Calculated properties

Crystal; Space group; Case; Method; Remark; Atomic volume [Å^3/atom]; experiment
CsCl-type ZrRu; -; -; DFT (PBEsol); -; 17; volume 17.16 Å³/atom (diffraction)
Sr2TiMoO6; I4/m; -; CHGNet 0.3.0 (machine-learned potential); -; 13; -
trigonal TiPtSSe₃; P3m1; -; r²SCAN+D3(BJ); -; 21; -
rhombohedral Cd₆Se₅Te; R3; uniaxially strained by +3% along [0001]; PET-OMAD-S (machine-learned potential); -; 29; -
orthorhombic CsKCl₂; Cmcm; -; PET-OMat-S (machine-learned potential); -; 38; -
PbSiBi2; R3m; -; PBE+D3(BJ); -; 29; -
tetragonal SnGeSe₂; P4/mmm; -; DFT (LDA); -; 24; -
trigonal Li₂CuBr₃; P3̄m1; -; DFT (PBEsol); -; 19; -
orthorhombic Zr₃TiO₈; Amm2; at 8 GPa; DFT (PBEsol); -; 10; -
fluorite-type CoSi2; Fm-3m; -4.5% biaxial strain in the (001) plane; DFT (LDA); -; 12; unstrained CoSi2 (Fm-3m): volume 12.87 Å³/atom (diffraction)
rhombohedral GdOF; -; -; SevenNet-l3i5 (machine-learned potential); -; 14; -
In3PSb2; I4/mmm; -0.8% uniaxial strain along [001]; PET-OMAD-S (machine-learned potential); -; 25; -
2H-SiC; -; -; DFT (PBE); -; 11; volume 10.34 Å³/atom (diffraction)
TiTaNbCo9; P4mm; -2% biaxial strain in the (001) plane; PET-OMat-S (machine-learned potential); -; 12; -
Al2InN3; P-3m1; -; DFT (PBE); -; 10; -
hexagonal GaN; -; -; DFT (LDA); -; 11; volume 11.52 Å³/atom (diffraction)
orthorhombic BaCaH₄; Pmn2₁; -; SevenNet-l3i5 (machine-learned potential); -; 15; -
orthorhombic SrHg₂Si₂; Imm2; -2.4% biaxial strain parallel to (001); DFT (PBE); -; 23; -
orthorhombic CuAl₅; Pmmn; -; EAM (force field); -; 15; -
cubic ScInO₃; Pm3̄m; -; DFT (PBEsol); -; 13; -
BiInH6; Fm-3m; -; PET-OMAD-S (machine-learned potential); -; 16; -
Ba2AlNbO6; Fm-3m; -; DFT (PBEsol); -; 13; -
tetragonal Cu₂WS₄; P4̄2m; +3% biaxial strain parallel to (001); PET-OMAD-S+D3(BJ) (machine-learned potential); -; 20; -
tetragonal CuSe; P4/nmm; -; r²SCAN+D3(BJ); -; 19; CuSe (P63/mmc): volume 19.31 Å³/atom (diffraction)
orthorhombic In₂AlAsSb₂; Imm2; at 4.5 GPa; PET-OMAD-S (machine-learned potential); -; 28; -
TiSiS4; P-4m2; -; SevenNet-l3i5+D3(BJ) (machine-learned potential); -; 22; -
hexagonal WSeTe; P6̄m2; -; SevenNet-l3i5+D3(BJ) (machine-learned potential); -; 22; -
RuCoNiSi6; P3m1; at 15 GPa; SevenNet-0 (machine-learned potential); -; 13; -
rhombohedral YSc₂In₂N₅; R3m; -3% biaxial strain parallel to (0001); PET-MAD-S 1.6 (machine-learned potential); -; 12; -
hexagonal Zr₅NiPb₃; P6₃/mcm; -; DFT (PBE); -; 22; -
orthorhombic Si₅C₃Ge₂; Imm2; at 3 GPa; DFT (LDA); -; 14; -
orthorhombic CdCuO₂; Pmc2₁; -; PET-OMat-S (machine-learned potential); doubtful: it relaxed to a cell whose proportions differ from the given one's by over 8%; 14; -